{"formula": "SrCo2Ge2", "sg": "I4/mmm, No. 139", "xc": "PBE", "mean atomic volume [Å^3/atom]": 17.8}
{"formula": "In8TeSSe6", "sg": "Cm", "case": "+1.6% biaxial strain in the (100) plane", "xc": "r2SCAN+D3(BJ)", "mean atomic volume [Å^3/atom]": 30.6}
{"formula": "GaVCGe", "sg": "P3m1, No. 156", "xc": "PET-OMat-S (machine-learned potential)", "mean atomic volume [Å^3/atom]": 15.5}
{"formula": "Mg2SnTiO6", "sg": "Pmm2, No. 25", "xc": "PBEsol", "mean atomic volume [Å^3/atom]": 13.1}
{"formula": "Cr3B4", "sg": "Immm, No. 71", "case": "+2% (001) biaxial strain", "experimental value": "unstrained Cr3B4 (Immm): volume 8.20 Å³/atom (diffraction)", "xc": "LDA", "mean atomic volume [Å^3/atom]": 7.8}
{"formula": "SbI3", "sg": "P63, No. 173", "experimental value": "SbI3 (R-3): volume 42.20 Å³/atom (diffraction)", "xc": "rev-vdW-DF2", "mean atomic volume [Å^3/atom]": 41.0}
{"formula": "W3MoTe8", "sg": "Pm, No. 6", "xc": "vdW-DF-cx", "mean atomic volume [Å^3/atom]": 25.5}
{"formula": "rocksalt SrSe", "case": "+3% (001) biaxial strain", "experimental value": "unstrained SrSe (Fm-3m): volume 30.23 Å³/atom (diffraction)", "xc": "LDA", "mean atomic volume [Å^3/atom]": 30.4}
{"formula": "MgCu3O4", "sg": "P-43m", "case": "at 12 GPa", "xc": "LDA", "remark": "doubtful", "mean atomic volume [Å^3/atom]": 10.3}
{"formula": "zincblende ZnSe", "sg": "F-43m, No. 216", "experimental value": "volume 22.76 Å³/atom (diffraction)", "xc": "PBEsol+D3", "mean atomic volume [Å^3/atom]": 21.7}
{"formula": "Fe", "sg": "Im-3m, No. 229", "case": "initial structure: Fmmm", "experimental value": "volume 11.76 Å³/atom (298 K, diffraction)", "xc": "PBEsol", "mean atomic volume [Å^3/atom]": 10.9}
{"formula": "Li2Ag2Sn2Sb3As", "sg": "Fmm2, No. 42", "case": "-1.6% (100) biaxial strain", "xc": "PBE", "mean atomic volume [Å^3/atom]": 26.8}